Simulation summary

Compound	Space group	System	Functional	Remark	Result	observed
Ge$_5$Si$_2$C$_3$	No. 8	-	GGA-PBEsol	-	density of states within about 0.2 eV of the Fermi level 0.287 states/eV per atom	-
ScInGa$_2$O$_6$	No. 146	+1.5% biaxial strain parallel to (0001)	GGA-PBE	-	strain normal to the (0001) plane -1.198 %	-
Ge$_6$SiC$_5$	No. 8	12 GPa	SevenNet-0 (machine-learned potential)	doubtful: it relaxed to a cell whose proportions differ from the given one's by over 8%	volume 12.2 Å³ per atom	-
CoMnTe2	P-3m1	-	GGA-PBE	-	magnetic moment 0.73 μB per atom	-
Ga$_3$Al$_3$N$_5$As	No. 8	-	PET-OMAD-S (machine-learned potential)	-	volume 12.5 Å³ per atom	-
WMoO$_6$	No. 74	-	GGA-PBEsol	-	volume 13.9 Å³ per atom	-
LiBeP	No. 129	+1% biaxial strain parallel to (001)	r2SCAN meta-GGA	-	energy relative to the unstrained cell 1.237 meV/atom; mean in-plane stress, positive in tension 1.896 GPa	-
Mg2PbSn2S5	I4/mmm	+2% biaxial strain in the (001) plane	GGA-PBE	-	lattice constant a 4.139 Å; lattice constant c 27.82 Å; density 4.555 g/cm³; mean distance to the nearest neighbour 2.635 Å; shortest distance from Mg to its first shell of neighbours 2.486 Å; longest distance from Mg to its first shell of neighbours 2.928 Å	-
Ti$_2$N$_2$O	No. 36	-	MACE-MPA-0 (machine-learned potential)	-	bulk modulus 70 GPa	-
Al$_4$SbAs$_3$	No. 215	-	GGA-PBEsol	-	elastic constant C44 46.49 GPa; Poisson's ratio (Hill average) 0.271; Vickers hardness (empirical estimate) 5.453 GPa; longitudinal speed of sound in a polycrystal 5.455 km/s; transverse speed of sound in a polycrystal 3.058 km/s; elastic Debye temperature 349.2 K	-
InGaO$_3$	No. 161	(0001) in-plane biaxial strain of +3%, no out-of-plane cell relaxation	GLLB-SC	doubtful	hole mass (harmonic mean over directions) 1.975 m_e	-
LiMgAuSn	No. 216	-	LDA (VWN)	-	density of states within about 0.2 eV of the Fermi level 0.175 states/eV per atom; mean Fermi velocity 8.267 10⁵ m/s	-
Ti$_2$CuAl$_3$	No. 8	+1.5% biaxial strain parallel to (010)	GGA-PBE	-	volume 15.6 Å³ per atom	-
MoCo$_2$As$_{12}$	No. 15	-	GGA-PBE	-	lattice constant a 17.72 Å; lattice constant b 6.104 Å; lattice constant c 11.29 Å; β of the conventional cell 116.1 °	-
Ag$_2$PbSnTe$_4$	No. 82	-	PET-OMAD-S (machine-learned potential)	without LO-TO splitting	highest zone-center phonon 166 cm⁻¹	-
VSe	No. 63	4 GPa	mBJ	-	theoretical band gap 0.85 eV	-
Sn$_5$S$_2$Se$_3$	No. 166	-	GGA-PBE	-	volume 26.6 Å³ per atom	-
MgZn$_3$Sn$_2$Si$_2$N$_8$	No. 5	uniaxially strained by +2.4% along [100]	GGA-PBE	-	longest distance from Sn to its first shell of neighbours 2.092 Å; mean transverse strain -0.686 %	-
ReO3-type WO$_3$	-	(001) in-plane biaxial strain of +1.5%, no out-of-plane cell relaxation	GGA-PBE	-	lowest optical phonon at the zone centre (negative if imaginary) -366.1 cm⁻¹	-
WMoSe$_4$	-	free-standing 2D crystal, ε$_{biax}$ = +1.5% in plane	GGA-PBE	-	electron affinity 3.78 eV	-
Cs$_4$V$_2$S$_5$	No. 8	-2.4% biaxial strain parallel to (010)	GGA-PBEsol	-	longest distance from V to its first shell of neighbours 2.167 Å; strain normal to the (010) plane 1.579 %	-
rock-salt MoN	-	-	GGA-PBE	-	volume 10.2 Å³ per atom	MoN (P63mc): volume = 10.01 Å³/atom (diffraction)
Ta$_2$O$_5$	No. 8	uniaxial [001] strain of +1.6%, laterally clamped	GGA-PBE	-	mean distance to the nearest neighbour 1.953 Å; shortest distance from Ta to its first shell of neighbours 1.871 Å; longest distance from Ta to its first shell of neighbours 2.302 Å	-
Co$_2$NiSi$_6$	No. 139	uniaxially strained by -1% along [110]	AM05	-	density of states within about 0.2 eV of the Fermi level 0.253 states/eV per atom	-